DFT results

When the Cd3SSe2 (100) surface [I-4m2] (4.3 Å film) is calculated with revPBE, the electron affinity is 3.43 eV.

We ran PBE on an As-on-Si substitution (AsSi) (site 2 of 5) in CSi5 [P3m1] (1 in 20) and found that its substitution energy is 0.18 eV.

When an As-on-Se substitution (AsSe) (site 4 of 4) in ordered ZrS0.5SeTe0.5 [P3m1] (1 in 12) is calculated with r2SCAN+D3(BJ), the lattice constant a is 3.742 Å, the lattice constant c is 25.98 Å, the mean distance from the doped site to its 3 nearest neighbours is 2.617 Å and the change in volume per atom is 0.308 %.

We ran PBEsol on PbZnRh2Li4 [R3m] and found that its lattice constant a is 4.333 Å and its lattice constant c is 21.16 Å.

We ran r2SCAN on the SnCu3 (0001) surface [P63/mmc] (8.4 Å film) and found that its mean distance to the nearest neighbour is 2.600 Å, its distance between the film's outermost nuclei is 6.697 Å and its shortest distance between two atoms is 2.554 Å.

We ran rev-vdW-DF2 on a free-standing 2D crystal of ordered SnS0.5Se0.5 [Amm2] (2 layers) and found that its cleavage energy is 0.49 J/m².

When a free-standing 2D crystal of MoTaSe4 is calculated with r2SCAN (remark: doubtful), the density of states within about 0.4 eV of the Fermi level is 0.455 states/eV per atom.

We ran PET-MAD-S 1.6 (machine-learned potential) on BiSbSeTe2 [Cm] and found that its lowest optical phonon at the zone centre (negative if imaginary) is 36.32 cm⁻¹.

In the lab, BN (hexagonal layered, P63/mmc) shows a smallest direct gap of 6.36 eV (film, 300 K, photocurrent excitation spectroscopy). When a free-standing 2D crystal of r-boron nitride (2 layers) is calculated with rev-vdW-DF2, the calculated smallest direct gap is 4.547 eV.

When a C-on-N substitution (CN) (site 1 of 2) in InSc2N3 [Immm] (1 in 15) is calculated with r2SCAN+D3(BJ) (remark: doubtful: it includes the strain energy of another functional's geometry), the substitution energy is 4.03 eV.

When the BiSbSe3 (100) surface [Pnma] (5.8 Å film) is calculated with r2SCAN, the electron affinity is 4.43 eV.

We ran PBEsol on the ordered W0.5Mo0.5Si2 (010) surface [Cmmm] (11.7 Å film) and found that its density of states within about 0.2 eV of the Fermi level is 0.416 states/eV per atom.

When the silver aluminium telluride (11-20) surface [R-3m] (4.1 Å film) is calculated with PBE, the mean distance to the nearest neighbour is 2.637 Å, the distance between the film's outermost nuclei is 3.344 Å and the shortest distance between two atoms is 2.629 Å.

We ran r2SCAN on ordered Ta2.5Nb1.5CN [Pm] and found that its formation energy is -0.82 eV per atom.

When GeBi2Se2Te2 [R3m] is calculated with LDA, the bulk modulus is 44 GPa.

As measured, SrF2 (Fm-3m) has an ionisation energy of 10.96 eV (printed as work function, counted from valence band top). We ran PBE on the cubic strontium fluoride (311) surface (13.9 Å film) (remark: doubtful: the cell's symmetry or starting geometry may have kept it from a lower structure) and found that its ionization energy is 6.76 eV.

We ran SevenNet-0 (machine-learned potential) on a Lu-on-Ba substitution (LuBa) in Zr2PbBaO6 [Pmm2] (1 in 4) and found that its substitution energy is -0.11 eV.

When the (110) surface of zinc-blende SiGe [F-43m] (3.9 Å film, hydrogen-capped) is calculated with PBE (remark: doubtful: it includes the strain energy of another functional's geometry), the surface energy relative to the bulk and H2 molecules is 0.221 J/m².

When the ZrSiC2 (11-20) surface [R3m] (4.9 Å film) is calculated with HSE06, the calculated band gap is 0.46 eV.

We ran PBE on a (11-20) film of CoCu (about 7 Å thick, with Al for the outermost Co) and found that its density of states within about 0.2 eV of the Fermi level is 0.811 states/eV per atom, its spin polarisation near the Fermi level is -35.92 % and its largest spin moment on one atom is 1.382 μB.

We ran SevenNet-l3i5 (machine-learned potential) on a Ge-on-Si substitution (GeSi) (5-fold site) in In2CaSi2 [P2] (1 in 12) and found that its substitution energy is -0.60 eV.

We ran PBEsol on the (0001) surface of rhombohedral Sb [R-3m] (3.7 Å film) and found that its electron affinity is 4.21 eV.

We ran r2SCAN on In2GaN2As [C2] and found that its density of states within about 0.4 eV of the Fermi level is 0.140 states/eV per atom.

When the (11-20) surface of HgZnS2 [P3m1] (7.9 Å film) is calculated with HSEsol, the ionization energy is 6.59 eV.

When a neutral Ta vacancy defect (VTa) in ordered Ta0.5Nb0.5Co2 [F-43m] (24-atom cell) is calculated with PBEsol, the mean outward shift of the defect site's first shell of neighbours is -0.051 Å and the largest shift of a host atom is 0.314 Å.

When the (10-10) surface of ZrVN2 [R-3m] (3.6 Å film) is calculated with r2SCAN, the mean distance to the nearest neighbour is 1.987 Å, the distance between the film's outermost nuclei is 3.579 Å and the shortest distance between two atoms is 1.760 Å.

We ran LDA on HfZr2TiNbN5 [Imm2] (remark: doubtful: it includes the strain energy of another functional's geometry) and found that its energy of mixing from HfTi3NbN5 and HfZr3NbN5 in the Imm2 structure is 16.55 meV/atom.

When Mo2ZrTi2N5 [C2/m] is calculated with PBE, the density of states within about 0.4 eV of the Fermi level is 0.438 states/eV per atom.

We ran PBEsol on an Al-on-Sn substitution (AlSn) (next to 6 S) in Sn3TiS7Se [Cm] (1 in 6) and found that its substitution energy is -0.91 eV.

We ran AM05 on a Ru-on-Fe substitution (RuFe) in filled skutterudite Fe4SrSb12 (25% Ru) (remark: doubtful) and found that its density of states within about 0.4 eV of the Fermi level is 0.519 states/eV per atom and its spin polarisation near the Fermi level is -58.09 %.

We ran optB88-vdW on an Al-on-Co substitution (AlCo) in PtCoSi4 [R-3m] (1 in 4) (remark: doubtful: it includes the strain energy of another functional's geometry) and found that its substitution energy is 2.95 eV.

We ran revTPSS on Ba substituting for Y in YBiO4 [I41/amd] (1 in 4) (remark: doubtful) and found that its net spin moment of the cell is 0.333 μB and its largest spin moment on one atom is 0.073 μB.